{"compound": "ZnCs2Ge3Te8", "space_group": "P212121, no. 19", "method": "GGA-PBE", "unit-cell parameter a [Å]": 8.315, "b lattice parameter [Å]": 14.109, "unit-cell parameter c [Å]": 19.006, "experiment": "a = 8.134, b = 13.114, c = 18.826 Å (293 K, diffraction, on the paper's own axes)"}
{"compound": "SmK3As2S8", "space_group": "C2/c, no. 15", "method": "rVV10", "volume per atom [A^3/atom]": 27, "experiment": "volume 27.49 Å³/atom (220 K, diffraction)"}
{"compound": "Tb3Fe5O12", "space_group": "Ia-3d", "method": "HSE06+D3", "formation energy per atom [eV atom⁻¹]": -2.6}
{"compound": "rock-salt silver monochloride", "space_group": "Fm-3m, no. 225", "method": "r²SCAN+D4", "B0 [GPa]": 53, "experiment": "bulk modulus 42 GPa (300 K, isothermal, from elastic constants)"}
{"compound": "Ca2MgSi2O7 (dicalcium magnesium disilicate)", "space_group": "P-421m, no. 113", "method": "LDA", "optical dielectric constant": 2.97}
{"compound": "In2Li2SiSe6", "space_group": "Cc, no. 9", "method": "HSEsol", "unit-cell parameter a [Å]": 12.596, "b lattice parameter [Å]": 7.368, "unit-cell parameter c [Å]": 12.545, "β angle [degrees]": 109.85, "experiment": "a = 12.621, b = 7.379, c = 12.58 Å (single crystal, 296 K, single-crystal diffraction, on the paper's own axes)"}
{"compound": "antifluorite dimagnesium silicide", "method": "r²SCAN+rVV10", "volume per atom [A^3/atom]": 21, "experiment": "volume 21.34 Å³/atom (diffraction)"}
{"compound": "alpha-tin(II) selenide", "method": "r²SCAN", "aggregate shear modulus [GPa]": 15.9, "Young's modulus (isotropic average) [GPa]": 39.1, "orientation-averaged Poisson's ratio": 0.226, "C11 [GPa]": 39.0, "C12 [GPa]": 8.8, "C13 [GPa]": 12.1, "experiment": "shear modulus 9.7 GPa (ultrasonic pulse echo), Young's modulus 26.4 GPa (ultrasonic pulse echo), Poisson's ratio 0.22 (α)"}
{"compound": "B19 PdTi", "space_group": "Pmma, no. 51", "method": "vdW-DF-cx", "volume per atom [A^3/atom]": 15, "experiment": "PdTi (Pm-3m): volume 16.08 Å³/atom (diffraction)"}
{"compound": "α-quartz-type gallium(III) arsenate", "space_group": "P3121, no. 152", "method": "AM05", "C33 [GPa]": 84.1, "C44 [GPa]": 28.6, "C66 [GPa]": 17.4, "experiment": "C33 103.5 GPa (single crystal, Brillouin spectroscopy), C44 30.7 GPa (single crystal, Brillouin spectroscopy), C66 19.12 GPa (single crystal, Brillouin spectroscopy)"}
{"compound": "fluorite CdF2", "space_group": "Fm-3m", "system": "on the r2SCAN structure", "method": "AFQMC", "cohesive energy per atom [eV atom⁻¹]": 3.44, "experiment": "cohesive energy 3.32 eV per atom (heats of formation)"}
{"compound": "half-Heusler lithium zinc phosphide", "system": "on the r2SCAN structure", "method": "G0W0@PBE", "calculated Eg (direct) [eV]": 2.42}
{"compound": "rock-salt silver monofluoride", "space_group": "Fm-3m, no. 225", "method": "PET-MAD, harmonic, on a structure that the potential relaxed and DFT didn't", "remark": "without LO-TO splitting", "top zone-centre optical mode [cm^-1]": 203, "experiment": "zone-centre TO phonon 170 cm⁻¹ (NaCl structure)"}
{"compound": "KOs2O6", "space_group": "Fd-3m", "method": "optB86b-vdW", "magnetic moment [Bohr magnetons per atom]": 0.0}
{"compound": "CuDyGe", "space_group": "P63mc, no. 186", "method": "r²SCAN+D4", "longitudinal elastic wave velocity [km s⁻¹]": 4.45, "vT [km s⁻¹]": 2.59, "Debye temperature [K]": 319}
{"compound": "MgCr2O4", "space_group": "Cmcm", "method": "r²SCAN+D4", "unit-cell parameter a [Å]": 2.835, "b lattice parameter [Å]": 9.464, "unit-cell parameter c [Å]": 9.649, "experiment": "a = 2.851, b = 9.489, c = 9.679 Å (powder, X-ray diffraction, on the paper's own axes)"}